Computed values

formula	symmetry	system	method	remark	result	measured
Zn4RbAs3	P4/mmm	+1% equibiaxial strain in (001)	GGA-PBEsol	-	lattice parameter along the a axis 4.176 Å; c 10.12 Å; density 5.380 g/cm^3; average nearest-neighbor distance 2.653 Å; minimum distance from As to its nearest neighbors 2.496 Å; longest As–neighbour distance in the first coordination sphere 2.630 Å	unstrained Zn4RbAs3 (P4/mmm): a = 4.171, c = 10.355 Å (200 K, diffraction)
W2Mo2Ni	P1	-1.5% biaxial strain in the (001) plane	r²SCAN	-	calculated energy gap 0.00 eV	-
Zn2Cr4CO	P-3m1	-	BLYP	not the ground state; doubtful: it includes the strain energy of another functional's geometry	formation energy per atom -0.20 eV per atom	-
SrCuMnGe2	I-4m2	+1% uniaxial strain along [001]	HSEsol	doubtful	mean atomic volume 19.3 A^3/atom	-